Experimentally, CdTl4I6 (P4/mnc) has a volume of 37.19 Å³/atom (293 K, diffraction).
Q: What does optB86b-vdW give for CdTl4I6 (space group No. 128)?
A: The average volume per atom is 37 Å^3/atom.

Task: estimate the PBE+D3 result for Nb2AlC MAX phase (space group P63/mmc).
Answer: average volume per atom 14 Å^3/atom

In experiments on Sb2Te3 (R-3m), the volume is 31.24 Å³/atom (diffraction).
Task: estimate the optB86b-vdW result for rhombohedral Sb2Te3 (space group R-3m).
Answer: average volume per atom 33 Å^3/atom

In the lab, ZnSeO3 (Pbca) shows a volume of 13.40 Å³/atom (diffraction).
Task: estimate the SCAN result for ZnSeO3 (space group No. 61).
Answer: average volume per atom 13 Å^3/atom

When Ba3Tb2P4S16 (Pbcn) is measured, the volume is 24.74 Å³/atom (293 K, diffraction).
Task: estimate the r2SCAN+D4 result for Ba3Tb2P4S16 (space group Pbcn).
Answer: average volume per atom 25 Å^3/atom

Task: estimate the vdW-DF2 result for α-AlTi3C2.
Answer: average volume per atom 13 Å^3/atom

Experiment gives TaAgO3 (R3c) a volume of 12.10 Å³/atom (diffraction).
Q: What does DFT (LDA) give for rhombohedral TaAgO3 (space group No. 161)?
A: The average volume per atom is 12 Å^3/atom.

In the lab, MgV2O6 (C2/m) shows a volume of 11.28 Å³/atom (diffraction).
Task: estimate the vdW-DF-cx result for brannerite-type MgV2O6 (space group C2/m).
Answer: average volume per atom 11 Å^3/atom

In the lab, K3Ta2AsS11 (Cc) shows a volume of 24.22 Å³/atom (100 K, diffraction).
Task: estimate the DFT (r2SCAN) result for K3Ta2AsS11 (space group Cc).
Answer: average volume per atom 25 Å^3/atom

Task: estimate the OFR2 result for CdI2-type HfTe2.
Answer: average volume per atom 30 Å^3/atom

In experiments on CuSe (P63/mmc), the volume is 19.31 Å³/atom (diffraction).
Q: What does optB86b-vdW give for klockmannite CuSe (space group P63/mmc)?
A: The average volume per atom is 20 Å^3/atom.

When Cr2CdSe4 (Fd-3m) is measured, the volume is 22.07 Å³/atom (diffraction).
Q: What does vdW-DF3-opt2 give for spinel Cr2CdSe4?
A: The average volume per atom is 22 Å^3/atom.

In the lab, Co3LuB2 (P6/mmm) shows a volume of 10.77 Å³/atom (diffraction).
Task: estimate the DFT (LDA) result for Co3LuB2 (space group No. 191).
Answer: average volume per atom 10 Å^3/atom

In the lab, Be4Si2O9H2 (Cmc21) shows a volume of 8.94 Å³/atom (diffraction).
Q: What does PBE+D3 give for bertrandite (Be4Si2O9H2)?
A: The average volume per atom is 9 Å^3/atom.

Experimentally, Pb2V2O11Se2 (P-1) has a volume of 14.04 Å³/atom (293 K, diffraction).
Task: estimate the rVV10 result for Pb2V2O11Se2 (space group No. 2).
Answer: average volume per atom 14 Å^3/atom

Q: What does BLYP give for perovskite MnRbF3 (space group No. 221)?
A: The average volume per atom is 16 Å^3/atom.